| formula | symmetry | system | theory | remark | mean atomic volume [Å3/atom] | experiment |
|---|---|---|---|---|---|---|
| rhombohedral AgScSeTe | R3̄m | under an applied pressure of 1.5 GPa | r2SCAN+SOC | - | 24.3 | - |
| monoclinic gallium antimonate (GaSbO₄) | P2₁/c | - | GGA-PBEsol | - | 10.9 | - |
| trigonal NbGaF₆ (niobium gallium fluoride) | P312 | biaxial ε∥ = -0.8%, (0001) plane | r²SCAN | doubtful: it relaxed to a cell whose proportions differ from the given one's by over 8% | 17.5 | - |
| cubic intermetallic Mg₄LaY | F4̄3m | - | r²SCAN | - | 27.2 | - |
| orthorhombic Pb₄SSeTe₂ | Pmm2 | - | HSE | - | 31.3 | - |
| tetragonal Ba₂HFI₂ | P4̄m2 | +1.6% strain applied along the [110] axis | GGA-PBEsol | - | 27.7 | - |
| tetragonal B₃As₂Sb | I4̄m2 | under an applied pressure of 10 GPa | WC | - | 14.0 | - |
| InVO4 | I41/amd | - | LDA+U | - | 12.1 | InVO4 (Cmcm): volume = 13.53 Å³/atom (diffraction) |
| rhombohedral magnesium telluride (MgTe) | R3̄m | biaxial ε∥ = +0.5%, (0001) plane | r2SCAN+D3(BJ) | - | 33.0 | unstrained MgTe (P63mc): volume = 33.00 Å³/atom (diffraction) |
| BiTe3 | P4/mmm | - | N12 | - | 32.3 | - |
| rhombohedral AuFeO₂ (gold iron oxide) | R3̄m | - | GGA-PBEsol | doubtful: it relaxed to a cell whose proportions differ from the given one's by over 8% | 10.9 | - |
| rhombohedral VFeF₆ (vanadium iron fluoride) | R3̄ | biaxial ε∥ = +1%, (0001) plane | HSE | - | 13.6 | - |
| PbMgO2 | Pnma | at 8 GPa | r²SCAN | - | 13.4 | - |
| monoclinic SrCa₄O₅ (strontium calcium oxide) | C2/m | biaxial ε∥ = -1.6%, (001) plane | GGA-PBEsol | - | 13.9 | - |
| tetragonal anhydrous magnesium sulfate (MgSO₄) | I4₁/amd | - | DFT-LDA | - | 9.8 | MgSO4 (Pnma): volume = 11.39 Å³/atom (300 K, diffraction) |
| YRh2Ga3 | P6/mmm | - | GGA-PBEsol | - | 16.6 | - |